Calculated properties

At the AM05 level, SrRuCuSi2 (I-4m2) shows a ΔH$_{f}$ of -0.43 eV/atom.

At the DFT-PBEsol level, Li$_{2}$GaBTe$_{4}$ (No. 82) shows a calculated bandgap energy of 1.47 eV.

At the DFT-PBEsol level, ZnSiO$_{3}$ (No. 72) shows an ε(0) of 5.7.

According to vdW-DF-cx, Zn$_{2}$GaNO$_{2}$ (No. 36) has a mean atomic volume of 11.9 Å^3/atom.

At the DFT-PBEsol level, KNa$_{2}$LaI$_{6}$ (No. 146) (+0.5% biaxial strain in the (0001) plane) shows a mean atomic volume of 42.2 Å^3/atom.

According to r²SCAN+rVV10, Y$_{2}$InS (No. 166) has a mean atomic volume of 24.8 Å^3/atom.

At the PET-OMAD-S (machine-learned potential) level, Cd$_{2}$MgSeTe$_{2}$ (No. 44) shows a lowest zone-center optical phonon frequency (negative if imaginary) of 34.23 cm-1, a mean κ$_{lat}$ (T = 300 K) of 3.672 W/(m·K) and a mean κ$_{lat}$ of the monoisotopic crystal at T = 300 K of 3.732 W/(m·K).

At the PBEsol+SOC level, MgCu2-type LaCo$_{2}$ shows a magnetic moment of 0.40 Bohr magnetons per atom.

According to DFT-PBEsol, full-Heusler CrCo$_{2}$In (on the lattice of TiCo2In) has a calculated bandgap energy of 0.00 eV.

At the SevenNet-0 (machine-learned potential) level, Ti$_{4}$AuAg (No. 65) shows a ΔH$_{f}$ of -0.28 eV/atom.

At the DFT-r2SCAN level, Ca$_{2}$BiSbO$_{6}$ (No. 146) shows a mean atomic volume of 14.2 Å^3/atom.

According to r²SCAN+D3(BJ), Se$_{2}$S (No. 5) (+0.5% biaxial strain in the (010) plane) (remark: doubtful: it relaxed to a cell whose proportions differ from the given one's by over 8%) has a lowest zone-center optical phonon frequency (negative if imaginary) of 109.4 cm-1.

At the r²SCAN+SOC level, Ta$_{6}$C$_{5}$ (No. 12) (+1% biaxial strain in the (001) plane) shows a N(E) within ~0.4 eV of E$_{F}$ of 0.313 states/eV per atom, an E$_{strain}$ of 3.910 meV per atom and an average in-plane stress (tensile positive) of 5.210 GPa.

At the DFT-r2SCAN level, Na$_{2}$InAlSe$_{3}$S (No. 1) shows a mass per unit volume of 3.486 g/cm^3, an average nearest-neighbor distance ⟨d$_{NN}$⟩ of 2.466 angstrom, a length of lattice vector a of 6.573 angstrom, a cell length b of 6.642 angstrom, a cell length c of 6.755 angstrom and a mean bond length at the Se site for 4-fold coordination of 2.693 angstrom.

At the DFT-PBEsol level, Ti$_{5}$Pd (No. 123) shows a resistivity–mean free path product in the basal plane of 8.572 10⁻¹⁶ Ω m², a c-axis resistivity–mean free path product of 19.17 10⁻¹⁶ Ω m², a ν$_{H}$ of 0.345, a longitudinal sound speed in the polycrystalline material of 5.675 km s⁻¹, a polycrystalline transverse sound velocity of 2.763 km s⁻¹ and a Debye temperature derived from elastic moduli of 365.5 K.

According to DFT-PBEsol, MnPt (No. 51) (remark: not the ground state) has a ΔH$_{f}$ of -0.21 eV/atom.

At the optB86b-vdW level, Pd10MgZn (C2/m) shows a calculated bandgap energy of 0.00 eV.

At the HSE06+D3(BJ) level, MgBiSbF$_{12}$ (No. 1) shows a calculated bandgap energy of 5.25 eV.

According to r²SCAN+rVV10, BeCu$_{2}$GeSeS$_{3}$ (No. 8) has a mean atomic volume of 17.7 Å^3/atom.

According to DFT-HSE06, CaAu$_{4}$Sb (No. 216) (on the lattice of SrAu4Sb) has a calculated bandgap energy of 0.00 eV.

According to rMS-RPBEl, AlB$_{5}$P$_{5}$As (No. 6) (+1% uniaxial strain along [010]) has an E$_{strain}$ of 1.053 meV per atom and a uniaxial stress (tension positive) of 2.741 GPa.

According to DFT-PBEsol, Na$_{2}$AsInTe$_{4}$ (No. 10) has a B$_{0}$ of 34 GPa.

At the DFT-PBEsol level, CdMg2S2Se (R3m) shows an elastic constant C$_{13}$ of 38.54 GPa, an elastic constant C$_{33}$ of 86.48 GPa, an elastic constant C$_{44}$ of 14.30 GPa, a ν$_{H}$ of 0.363, a longitudinal sound speed in the polycrystalline material of 4.706 km s⁻¹ and a polycrystalline transverse sound velocity of 2.183 km s⁻¹.

According to DFT-PBEsol, NaK$_{2}$Rb$_{2}$F$_{5}$ (No. 12) has a B$_{0}$ of 30 GPa.

Experiment gives unstrained AgAlS2 (P3m1) a volume of 18.14 Å³/atom (diffraction). At the DFT (LDA) level, AgAlS$_{2}$ (No. 156) (-0.75% biaxial strain in the (11-20) plane) shows a mean atomic volume of 17.4 Å^3/atom.

At the MACE-MPA-0 (machine-learned potential) level, KYSSe (No. 160) shows a ΔH$_{f}$ of -1.83 eV/atom.

According to DFT-PBEsol, NaLiZnSe2 (P3m1) has a ΔH$_{f}$ of -0.98 eV/atom.

According to EV93, Li$_{2}$CaMgBr$_{6}$ (No. 146) has an ε$_{∞}$ (isotropic average) of 3.181, a n$_{avg}$ (long-wavelength limit, mean over directions) of 1.784 and a double refraction (n$_{e}$ − n$_{o}$) of 0.004.

At the DFT-r2SCAN level, B$_{3}$N$_{2}$As (No. 119) (at 7.5 GPa) (remark: without LO-TO splitting) shows a top zone-centre optical mode of 1034 cm-1.

According to DFT-HSE06, Sc$_{2}$LaCu (No. 99) has a mean atomic volume of 24.7 Å^3/atom.

At the DD-RSH-CAM level, InAl$_{3}$As$_{4}$ (No. 215) shows a calculated bandgap energy of 2.13 eV.

At the TM level, Si$_{5}$C$_{3}$ (No. 38) (at 8 GPa) shows a N(E) within ~0.2 eV of E$_{F}$ of 0.273 states/eV per atom.